r²SCAN+rVV10 predicts that potassium vanadium trioxide [Pbcm] has a formation enthalpy of -2.57 eV/atom. In the lab, it shows a formation enthalpy of -1170 kJ/mol, or -2.425 eV/atom (orthorhombic).
GGA-PBEsol gives Cs2AgF4 [Cmce] (remark: in its own antiferromagnetic order) a magnetic moment of 0.00 μB per atom. In the lab, Cs2AgF4 (Cmce) shows a saturation moment per atom of 0.1286 μB (saturation magnetization).
HSEsol gives BeI2 [I41/acd] a cell parameter a of 12.536 Å and a unit-cell parameter c of 20.946 Å. Experiment gives it a = 12.19, c = 21.325 Å (diffraction).
MS2 gives rutile-type cobaltous fluoride a formation enthalpy of -2.00 eV/atom. As measured, it has a formation enthalpy of -672.7 kJ/mol (powder, 298.15 K, solid-state emf).
B3LYP gives 3R-copper(I) chromite (remark: the highest of several in any direction) a zone-centre longitudinal optic mode frequency of 750 cm-1.
evGW0 predicts that cadmium monoantimonide [Pbca] (r2SCAN+rVV10 optimized structure) has a calculated smallest valence-to-conduction band separation at the same k-point of 0.76 eV.
GGA-PBE predicts that nickel tantalate [P4_2/mnm] (remark: in its own antiferromagnetic order) has a magnetic moment of 0.00 μB per atom.
revPBE+D3 gives δ-Y2S3 [P21/m] a cell parameter a of 10.097 Å, a cell parameter along the b axis of 3.962 Å, a unit-cell parameter c of 17.382 Å and a unit-cell angle β of 98.72 deg.
r²SCAN0 predicts that B2 ScAg [Pm-3m] has a formation enthalpy of -0.24 eV/atom. In experiments on it, the formation enthalpy is -0.272 eV/atom.
B3LYP gives downeyite (selenious anhydride) a calculated energy gap of 5.31 eV.
RPA gives Sb2O5 [C2/c] (on the r2SCAN structure) a cohesive energy per atom of 3.96 eV/atom. Measurements on it find a cohesive energy of 4.2 eV per atom.
optB88-vdW gives KAg2PS4 [I-42m] a volume per atom of 22.7 A^3/atom. In the lab, it shows a volume of 22.56 Å³/atom (diffraction).
revPBE+D3 predicts that indium orthovanadate [Cmcm] has a modulus of elasticity in shear (isotropic) of 41.1 GPa, an aggregate Young's modulus of 105 GPa, an isotropic transverse contraction ratio of 0.274, a second-order elastic constant C11 of 195 GPa, a second-order elastic constant C12 of 59.8 GPa and a second-order elastic constant C13 of 68.0 GPa.
MS2 gives CsCu2I3 [Cmcm] a volume per atom of 35.1 A^3/atom. As measured, CsCu2I3 (Cmcm) has a volume of 34.94 Å³/atom (diffraction).
revTPSS gives hexagonal close-packed elemental ruthenium a longitudinal sound velocity of 7.16 km s⁻¹, a transverse acoustic velocity of 4.18 km s⁻¹ and a Debye temperature (ΘD) of 582 K. When it is measured, the longitudinal speed of sound is 6.75 km/s (single crystal), the transverse speed of sound is 3740 m/s (hcp) and the Debye temperature is 600 K (0 K).
revPBE predicts that Ni2SiO4 [Fd-3m] has a formation enthalpy of -1.36 eV/atom. As measured, Ni2SiO4 (Fd-3m) has a formation enthalpy of -1390 kJ/mol (powder, 298.15 K).
r²SCANh predicts that AlB2-type terbium diboride has a formation enthalpy of -0.61 eV/atom.
PET-OMATPES (a learned potential that was trained on r²SCAN), at its own relaxed structure and not DFT's gives rocksalt burnt lime a formation enthalpy of -3.20 eV/atom. In the lab, CaO (Fm-3m) shows a formation enthalpy of -635.1 kJ/mol (cubic, 298 K).
B3LYP gives Rh2O3 [R-3c] a formation enthalpy of -0.99 eV/atom. Experiment gives Rh2O3 (phase not stated) a formation enthalpy of -383 kJ/mol (298 K).
GGA-PBEsol gives β-cobalt monoaluminide a formation enthalpy of -0.62 eV/atom. Experiment gives CoAl (Pm-3m) a formation enthalpy of -26.4 kcal/mol (CsCl type).
an optimally tuned hybrid with spin-orbit coupling gives KInS2 [C2/c] (r2SCAN+rVV10 optimized structure) a calculated energy gap of 4.08 eV.
r²SCAN+D4 predicts that orthorhombic molybdenum hemicarbide has a volume per atom of 12.3 A^3/atom.
rev-vdW-DF2 gives Ce3Pd3Bi4 [I-43d] a spin moment of cerium of 0.00 μB.
B3LYP predicts that orthoferrite SmFeO3 [Pnma] (remark: in its own antiferromagnetic order; 4f moments left out) has a magnetic moment of 0.00 μB per atom. When SmFeO3 (Pnma) is measured, the saturation moment per atom is 0.0082 μB (orthoferrite, in a saturating field, weak ferromagnetic moment of canted antiferromagnet).